Calculated properties

- NbSn2SSe5 (P3m1, #156), P = 6 GPa: DFT-LDA N(E) within ~0.2 eV of E_F 0.254 states/eV per atom
- SrCuMn2F8 (Cmmm, #65): r2SCAN meta-GGA (remark: doubtful) average volume per atom 14 Å^3/atom
- CS2 (Cmce, #64), under biaxial strain of +4.5% in the (010) plane: rVV10 strain-induced change in total energy 2.764 meV/atom, mean in-plane normal stress in the tension-positive convention 0.386 GPa
- Co3AgCu3 (I4mm, #107): r2SCAN meta-GGA N(E) within ~0.2 eV of E_F 0.471 states/eV per atom, spin polarisation in the vicinity of the Fermi level -49.02 %, max. atomic spin moment m_s 1.875 μB
- W3Au (Pm-3n): HISS average volume per atom 16 Å^3/atom
- Cd5S4Se (I4/m), +2% uniaxial strain along [001], other dimensions held: r2SCAN meta-GGA median energy of optical excitations 4.771 eV, strain-induced change in total energy 2.698 meV/atom, tension-positive uniaxial stress 2.371 GPa
- Fe5Co6Ga (Cmmm): GGA-PBEsol magnetic moment 1.9 μB per atom
- RaP2O6 (P-31m, #162): GGA-PBEsol low-frequency dielectric constant 10
- CoPd2 (Cmcm, #63): HSE06 hybrid DFT average volume per atom 14 Å^3/atom
- BaNiO2 (P3121, #152): TM magnetic moment 0.5 μB per atom
- Hf2NiCu3AlGa (P3m1, #156), P = 5 GPa: DFT-LDA N(E) within ~0.4 eV of E_F 0.421 states/eV per atom
- MgLaAgSn2 (I-4m2, #119): GGA-PBEsol computed band gap 0.0 eV
- Mn2Rh3Ge (P-3m1, #164): HSE06 hybrid DFT magnetic moment 1.6 μB per atom
- NaHSe (P4mm, #99): N12 median energy of optical excitations 6.503 eV
- EuAg (Pnma, #62): PET-OMat-S (machine-learned potential) bulk elastic modulus 35 GPa
- Co3PdSe4S4 (C2/m, #12): HSE06 hybrid DFT (remark: doubtful: it includes the strain energy of another functional's geometry) ΔH_f -0.3 eV per atom
- Al3B3N3SbP2 (P31m, #157), under biaxial strain of +1.5% in the (0001) plane: PBEsol+D3(BJ) average volume per atom 12 Å^3/atom
- ZrHfSnSe6 (P3m1): HSE06 hybrid DFT computed minimum vertical band gap 1.666 eV
- perovskite LuNiO3 (Pnma, #62), +2.25% shear deformation between [010] and [100]: PET-OMat-S (machine-learned potential) strain-induced change in total energy 1.616 meV/atom, shear stress τ 2.184 GPa
- Ti4Mn3Rh (P4/mmm, #123), uniaxial strain ∥ [110]: -1.5%: GGA-PBEsol average volume per atom 13 Å^3/atom
- SnCdSeTe (P63mc, #186): r²SCANh computed band gap 0.9 eV
- LaCoIr (Imma, #74), P = 20 GPa: mBEEF N(E) within ~0.2 eV of E_F 0.592 states/eV per atom
- BeMnSe2 (I-42d, #122): r2SCAN meta-GGA direction-averaged hole mass m_h (harmonic mean) 0.685 m_e, max. atomic spin moment m_s 4.329 μB, median energy of optical excitations 6.262 eV
- FeV2TeSe5 (Cm): DFT-LDA (remark: doubtful: it includes the strain energy of another functional's geometry) ΔH_f -0.4 eV per atom
- KBiHfTiO6 (F-43m, #216): r2SCAN meta-GGA average volume per atom 13 Å^3/atom
- Cd3Zn3SeTe5 (P2/m, #10), P = 3 GPa: r2SCAN meta-GGA N(E) within ~0.4 eV of E_F 0.323 states/eV per atom
- NbWZr2S8 (P3m1, #156), P = 1.5 GPa: SCAN+rVV10 N(E) within ~0.4 eV of E_F 0.312 states/eV per atom
- Cd2InSn (P21/m, #11): MACE-MPA-0 (machine-learned potential) ΔH_f 0.0 eV per atom
- C13H10N4O5 (C2, #5): r²SCAN+D4 average volume per atom 10 Å^3/atom [measured: volume 9.89 Å³/atom (120 K, diffraction)]
- CuCdGaS3 (Cc), P1 order with 71% unlike pairs: HSE06 hybrid DFT computed band gap 1.5 eV
- MgMnSi (P4/nmm, #129), +2.4% strain along the [001] axis, no transverse cell relaxation: MVS magnetic moment 0.9 μB per atom
- Sn3Si2GeN8 (Cm, #8), P = 5 GPa: DFT-LDA average volume per atom 10 Å^3/atom